DFT results

Task: estimate the r2SCAN+rVV10 result for the (011̄2) surface plane of BiIn₃Te₂ in #164.
Answer: γ_surf 0.39 J m⁻²

Q: What does r2SCAN give for HgO in Pm-3m?
A: The atomic volume is 13.2 Å³ per atom.
When HgO (Imm2) is measured, the volume is 16.13 Å³/atom (diffraction).

Q: What does HSE06+D3 give for Ag₂CdSiTe₃S in #8?
A: The theoretical minimum vertical gap between the valence and conduction bands is 1.39 eV, the theoretical fundamental gap including spin–orbit effects is 1.25 eV, the density is 5.82 g/cm³ and the energy relative to competing phases is 68 meV per atom.

Task: estimate the r2SCAN result for kappa-Zr₉W₄Fe.
Answer: maximum local moment m_max 1.49 Bohr magnetons, μ0M 0.00 T, magnitude of the spin polarisation P at the Fermi energy 0.00 % and energy of the lowest non-ferromagnetic order relative to the ferromagnetic state -4 meV per magnetic atom

Q: What does r2SCAN+U+rVV10 give for Li7W5O16 in P1?
A: The atomic volume is 10.3 Å³ per atom.

Task: estimate the r2SCAN result for UWO₅ in #17.
Answer: phonon mean free path at 50% cumulative lattice thermal conductivity at 300 K (BTE, r2SCAN) 26.1 nm and proportion of heat-carrying phonon scattering due to four-phonon interactions in an r2SCAN BTE calculation at 300 K 8.2 %

Task: estimate the r2SCAN result for BaCa₂RhO₅ in #71.
Answer: maximum local moment m_max 0.41 Bohr magnetons, μ0M 0.00 T and energy of the lowest non-ferromagnetic order relative to the ferromagnetic state -8 meV per magnetic atom

Q: What does HSE06+D3 give for Y₂Te₂Se in #71?
A: The net magnetization is 0.00 Bohr magnetons per atom.

Q: What does r2SCAN give for the (100) surface of Tm2Mo3Si4 in P21/c?
A: The work function Φ is 4.29 eV.

Q: What does r2SCAN give for AgGe3Te4 in Pm?
A: The modulus of elasticity in shear is 14 GPa and the Young's modulus is 38 GPa.

Q: What does HSE06 give for RbLiCrO₄ in #159?
A: The theoretical minimum vertical gap between the valence and conduction bands is 4.49 eV.

Q: What does r2SCAN+rVV10 give for Cu₂GeTe₂S in #44 (remark: without scattering by electrons; metallic, and in good metals electrons carry most of the heat; the lattice part leaves out scattering by electrons, so may be too high)?
A: The phononic thermal conductivity κph parallel to the crystallographic a axis at 300 K from the BTE at the r2SCAN level is 3.42 W/mK, the lattice thermal conductivity along the b axis at 300 K (BTE, r2SCAN) is 4.23 W/mK, the κL along c at 300 K (r2SCAN-BTE) is 3.83 W/mK, the directionally averaged lattice thermal conductivity κl at 300 K for a monoisotopic composition (Peierls–Boltzmann equation, r2SCAN) is 3.88 W/mK and the max. principal κL (300 K, BTE, r2SCAN) is 4.23 W/mK.

Q: What does r2SCAN+rVV10 give for Cd₃Te₂Se in #9?
A: The phononic thermal conductivity κph parallel to the crystallographic a axis at 300 K from the BTE at the r2SCAN level is 3.63 W/mK, the lattice thermal conductivity along the b axis at 300 K (BTE, r2SCAN) is 3.19 W/mK, the κL along c at 300 K (r2SCAN-BTE) is 3.55 W/mK, the phonon mean free path at 50% cumulative lattice thermal conductivity at 300 K (BTE, r2SCAN) is 179.6 nm, the directionally averaged lattice thermal conductivity κl at 300 K for a monoisotopic composition (Peierls–Boltzmann equation, r2SCAN) is 3.47 W/mK and the proportion of heat-carrying phonon scattering due to four-phonon interactions in an r2SCAN BTE calculation at 300 K is 29.3 %.

Q: What does r2SCAN give for Zr₃AlC in #127?
A: The formation energy from the elements is -0.62 eV per atom.

Task: estimate the r2SCAN+rVV10 result for the (101) surface of In4SbTe3 in I4/mmm.
Answer: γ_surf 0.50 J m⁻²

Q: What does r2SCAN give for Er₃Rh₃Ga₈ in #71?
A: The r2SCAN resistivity of a square wire of width 8 nm at 300 K, including any spin-orbit correction is 65.8 micro-ohm cm, the electron momentum relaxation time at 300 K (Drude model) is 7.69 fs, the phonon-limited resistivity at 77 K from the Ziman formula (r2SCAN, including any spin-orbit correction) is 11.09 micro-ohm cm, the plasma energy ħω_p (r2SCAN) is 3.21 eV, the d ln ρe-ph/dT at T = 300 K (r2SCAN, SOC-corrected where applicable) is 0.354 % per K and the ρ_max/ρ_min over directions (r2SCAN, SOC-corrected where applicable) is 2.41.